Simulation summary

SCAN+rVV10 predicts that LiS$_8$ in P-1, triclinic (at 4.5 GPa) has an average volume per atom of 18.3 Å^3/atom.

DFT-PBEsol gives Sc$_2$SeTe in R-3m, rhombohedral an electronic DOS in a window of about ±0.2 eV centered on the Fermi energy of 0.558 states/eV per atom, a ⟨v$_F$⟩ of 3.343 10⁵ m/s, a Hill shear modulus of 37.42 GPa, an isotropic Young's modulus in the Voigt–Reuss–Hill (VRH) scheme of 96.96 GPa, an elastic stiffness c11 of 124.2 GPa and an elastic stiffness c12 of 51.26 GPa.

PET-MAD-S 1.6 (machine-learned potential) gives Ru$_3$V$_2$Zr in P4/mmm, tetragonal an average volume per atom of 14.9 Å^3/atom.

r2SCAN+D3(BJ) predicts that Lu$_2$NSn in R-3m, rhombohedral has an average volume per atom of 18.7 Å^3/atom.

mBEEF gives Ir$_2$MoZr$_3$ in Cmmm, orthorhombic an electronic DOS in a window of about ±0.2 eV centered on the Fermi energy of 0.415 states/eV per atom.

PET-OMat-S (machine-learned potential) gives K3In2Br5 in I4/mmm (+2.25% shear strain between [110] and [001]) (remark: without LO-TO splitting) a highest phonon wavenumber at q = 0 (without LO–TO splitting) of 127 cm^-1.

DFT-PBEsol gives AlNZr$_2$ in R-3m, rhombohedral (remark: without LO-TO splitting) a highest phonon wavenumber at q = 0 (without LO–TO splitting) of 530 cm^-1.

DFT-PBEsol gives AsGa$_2$Sb in R-3m, rhombohedral (remark: without LO-TO splitting) a highest phonon wavenumber at q = 0 (without LO–TO splitting) of 156 cm^-1.

PET-MAD-S 1.6 (machine-learned potential) predicts that Mg$_4$STe$_3$ in Cm, monoclinic has an average volume per atom of 30.6 Å^3/atom.

PET-OMAD-S+D3(BJ) (machine-learned potential) predicts that AgCsMgS$_2$ in Cmme, orthorhombic has a Hill shear modulus of 13.88 GPa, an isotropic Young's modulus in the Voigt–Reuss–Hill (VRH) scheme of 35.80 GPa, a polycrystalline Poisson's ratio ν (Hill average) of 0.290, a longitudinal acoustic velocity (polycrystalline average) of 3.241 km s⁻¹, a S-wave velocity of the polycrystalline material of 1.763 km s⁻¹ and a Debye temperature Θ$_D$ from the average sound velocity of 201.7 K.

DFT-r2SCAN predicts that CuGaPdZn in F-43m, cubic has an average volume per atom of 13.6 Å^3/atom.

DFT-HSE06 gives AlGaGe$_2$Nb$_3$Ta$_5$ in P1, triclinic an electronic DOS in a window of about ±0.4 eV centered on the Fermi energy of 0.468 states/eV per atom and a ΔH$_{mix}$ relative to Ta$_8$AlGaGe$_2$ (P422) and Nb$_8$AlGaGe$_2$ (P422) of -3.079 meV atom⁻¹.

DFT-HSE06 gives Mg$_2$S$_3$SeZn$_2$ in Pm, monoclinic a calculated minimum vertical band gap of 3.389 eV.

DFT-PBEsol predicts that Ba$_2$CaO$_6$Ru in I4/m, tetragonal (remark: not the ground state) has a S-wave velocity of the polycrystalline material of 2.611 km s⁻¹ and a Debye temperature Θ$_D$ from the average sound velocity of 360.9 K.

DFT-r2SCAN gives Al$_2$As$_2$GaSb in I-4m2, tetragonal a directionally averaged hole effective mass (harmonic mean) of 0.196 m0.

HISS predicts that antiperovskite InNSc$_3$ in Pm-3m, cubic (uniaxial strain ∥ [110]: -1.2%) has an average volume per atom of 17.4 Å^3/atom. Experimentally, unstrained InNSc3 (Pm-3m) has a volume of 17.60 Å³/atom (diffraction).